Highest zone-center phonon (calculated without LO-TO splitting), by material and method

rhombohedral Sb
- experiment: 150.1 cm⁻¹ (rhombohedral beta-antimony, Raman microscopy)
- experiment: 149.8 cm⁻¹ (A7 (Sb-I), 300 K, Raman spectroscopy)
- experiment: 149.2 cm⁻¹ (rhombohedral beta-phase (grey arsenic type), Raman spectroscopy)
- experiment: 150 cm⁻¹ (at room temperature, by Raman spectroscopy, on crystalline antimony of 99.999% purity)
- calculated, PET-OMAD-S (machine-learned potential): 135.1 cm⁻¹
- calculated, r2SCAN: 157.4 cm⁻¹
- calculated, LDA: 146.1 cm⁻¹

Co4Nb2O9 (P-3c1)
- experiment: 781 cm⁻¹ (polycrystal, 295 K, Raman)
- calculated, r2SCAN+U: 780 cm⁻¹

Er2Sn2O7 pyrochlore
- experiment: 751 cm⁻¹ (Raman)
- calculated, r2SCAN: 758 cm⁻¹

CdCr2Se4 spinel
- experiment: 288 cm⁻¹ (infrared spectroscopy)
- calculated, r2SCAN: 289 cm⁻¹